With PBEsol, we obtain for berlinite (AlPO4) a cell volume per atom of 13.1 A^3/atom. Measurements on AlPO4 (P3121) find a volume of 12.86 Å³/atom (diffraction).
With PBE, we obtain for ordered Sn0.5Ge0.5O2 in #65 a cell volume per atom of 11.3 A^3/atom.
Calculations on ZrB2 in #65 with PET-MAD-S 1.6 (machine-learned potential) yield a cell volume per atom of 10.3 A^3/atom. As measured, ZrB2 (P6/mmm) has a volume of 10.18 Å³/atom (diffraction).
Calculations on zinc-blende GeC in F-43m with PBE yield a cell volume per atom of 12.2 A^3/atom.
Calculations on LiZrNbCu in #25 with PBE yield a cell volume per atom of 16.6 A^3/atom.
Calculations on Nb3WC4 in Pm-3m with LDA yield a cell volume per atom of 10.7 A^3/atom.
Calculations on eta-TiNi3 in P63/mmc with EAM (force field) yield a cell volume per atom of 12.3 A^3/atom. Measurements on it find a volume of 11.67 Å³/atom (diffraction).
With PBEsol, we obtain for BaPd2Bi2 in #123 a cell volume per atom of 26.7 A^3/atom.
Calculations on Ca2HfRuO6 in #87 with PBE+rVV10L yield a cell volume per atom of 12.3 A^3/atom.
Calculations on ordered Sn0.125Si0.375Ge0.5 in #215 with PW91 yield a cell volume per atom of 23.8 A^3/atom.
Calculations on Li2PdAl in #216 with PBE yield a cell volume per atom of 14.2 A^3/atom. In experiments on Li2PdAl (F-43m), the volume is 13.72 Å³/atom (diffraction).
Calculations on AlInO3 in R3c with MACE-MPA-0 (machine-learned potential) yield a cell volume per atom of 10.6 A^3/atom.